DFT results

Task: estimate the DFT-r2SCAN result for TiSiAs2O (Cm) (remark: doubtful: it includes the strain energy of another functional's geometry).
Answer: formation energy -1.01 eV atom⁻¹

Task: estimate the DFT-PBE result for 8H-silicon carbide (P6_3mc) (-1.5% uniaxial deformation along [11-20]).
Answer: theoretical band gap Eg 1.62 eV
In the lab, unstrained SiC (8H, P63mc) shows a band gap of 2.86 eV (indirect, exciton gap).

Q: What does MACE-MPA-0 (machine-learned potential) give for In3Al3As3Bi2Sb (Cm)?
A: The lowest ω_opt(Γ) (< 0 if imaginary) is 35.82 cm-1.

Task: estimate the DFT-r2SCAN result for W3TiSi5 (Cm).
Answer: formation energy -0.25 eV atom⁻¹

Q: What does DFT-PBE give for zinc germanium nitride (ZnGeN2) (P3m1)?
A: The volume is 12.0 Å³ per atom.
Experiment gives ZnGeN2 (Pna21) a volume of 11.40 Å³/atom (diffraction).

Q: What does DFT-PBE give for V2Ti2Si3Ge (Pmm2) (-3% uniaxial deformation along [001])?
A: The DOS near EF (about ±0.2 eV) is 0.637 states/eV per atom.

Task: estimate the DFT-PBEsol result for Zn4S3Se (P3m1) (+1% uniaxial strain along [11-20]).
Answer: unit cell dimension a 3.832 Å, unit-cell edge length c 12.54 Å, D_calc 4.513 g/cc, avg. NN distance rNN 2.333 Å, shortest Zn nearest-neighbour distance 2.312 Å and distance from Zn to its farthest first-shell neighbor 2.444 Å

Task: estimate the DFT-PBEsol result for La-123 (La-123) (-1.6% biaxial strain parallel to (001)) (remark: doubtful).
Answer: DOS near EF (about ±0.4 eV) 0.328 states/eV per atom

Q: What does DFT-PBE give for NiPdGeSi (Pmn2_1) (+1.5% biaxial strain parallel to (001))?
A: The theoretical band gap Eg is 0.00 eV.

Q: What does SevenNet-l3i5 (machine-learned potential) give for SnGeTiSiO8 (Imm2) (remark: without LO-TO splitting)?
A: The ω_max(Γ) is 788 cm-1.

Q: What does rVV10 give for W2Mo2S5Se3 (P3m1) (+3.6% biaxial strain in the (0001) plane, other dimensions held) (remark: without LO-TO splitting)?
A: The ω_max(Γ) is 399 cm-1.

Q: What does DFT-r2SCAN give for TiZr3O6Se2 (Pm) (under an applied pressure of 12 GPa)?
A: The volume is 13.7 Å³ per atom.

Q: What does WC give for Co2Pd (Immm)?
A: The net spin moment is 1.25 Bohr magnetons per atom.

Q: What does DFT-PBE give for Sr3SiSe (P3m1) (under an applied pressure of 2 GPa)?
A: The lowest ω_opt(Γ) (< 0 if imaginary) is 54.35 cm-1.

Q: What does revPBE give for B2 nickel monoaluminide?
A: The volume is 12.3 Å³ per atom.
Experimentally, it has a volume of 11.96 Å³/atom (diffraction).

Q: What does DFT-PBEsol give for Y3AlSi6N8O6 (Cm)?
A: The formation energy is -2.05 eV atom⁻¹.

Q: What does DFT-PBE give for SnZrPb2O6 (Amm2) (-2.25% (100) biaxial strain, out-of-plane dimension fixed)?
A: The hole eff. mass (directional harmonic avg.) is 0.528 m_e.

Task: estimate the PBE+D4 result for Zn5AuAgMg5 (Pm) (-1.5% (010) biaxial strain, out-of-plane dimension fixed) (remark: doubtful: the average over energy may be far from the value at the Fermi level itself, and can even change the other way).
Answer: DOS near EF (about ±0.4 eV) 0.319 states/eV per atom

Q: What does PET-OMat-S (machine-learned potential) give for Co6HfGe3Si3 (P-6m2)?
A: The bulk modulus B is 185 GPa.

Q: What does DFT-PBEsol give for Al2NiRu (P4/mmm) (-2% biaxial strain parallel to (001))?
A: The volume is 12.2 Å³ per atom.

Task: estimate the PET-OMat-S (machine-learned potential) result for AlZr2 (I4/mcm).
Answer: formation energy -0.32 eV atom⁻¹

Task: estimate the PET-OMAD-S (machine-learned potential) result for zinc blende beryllium selenide (F-43m) (+2% uniaxial deformation along [110]).
Answer: strain energy 2.543 meV atom⁻¹ and uniaxial stress (+ tensile, − compressive) 2.428 GPa

Task: estimate the vdW-DF-C09 result for hcp elemental silver.
Answer: DOS near EF (about ±0.2 eV) 0.282 states/eV per atom and average electron speed at the Fermi level 12.77 10⁵ m/s

Task: estimate the WC result for Zn2CuAg (P4/mmm) (+4.5% uniaxial deformation along [110]).
Answer: theoretical band gap Eg 0.00 eV

Task: estimate the DFT (LDA) result for CoCu2Al (P4/mmm) (on the lattice of RuCu2Al).
Answer: net spin moment 0.32 Bohr magnetons per atom

Task: estimate the HSE06@PBE result for a sheet of WTe2.
Answer: ionization energy 4.81 eV

Task: estimate the DFT-PBE result for ZrMoN2 (R-3m).
Answer: volume 11.1 Å³ per atom

Q: What does LDA+U give for NbTaV2O8 (Immm) (spin polarization neglected) (remark: doubtful)?
A: The DOS near EF (about ±0.4 eV) is 0.585 states/eV per atom.

Task: estimate the DFT-r2SCAN result for NbTaK2O6 (P4/mmm) (remark: doubtful).
Answer: avg. NN distance rNN 2.162 Å, unit-cell edge length c 7.993 Å and shortest distance between niobium and a neighbouring atom 1.997 Å

Q: What does MACE-MPA-0 (machine-learned potential) give for OsPAs (Pmn2_1)?
A: The lowest ω_opt(Γ) (< 0 if imaginary) is 119.5 cm-1.

Task: estimate the PET-MAD-S 1.6 (machine-learned potential) result for 3C-aluminum nitride (remark: doubtful: it includes the strain energy of another functional's geometry).
Answer: formation energy -1.63 eV atom⁻¹
In experiments on AlN (hexagonal, P63mc), the formation enthalpy is -318 kJ/mol (298.15 K).

Q: What does GLLB-SC give for an isolated sheet of Pt4SeS7 (biaxially strained in plane by +2%)?
A: The me* is 0.56 m_e.